First-principles data

In experiments on SnNi2Sc (Fm-3m), the volume is 15.10 Å³/atom (diffraction). L21 SnNi2Sc was studied in r²SCAN, where its volume equals 15.0 Å³ per atom.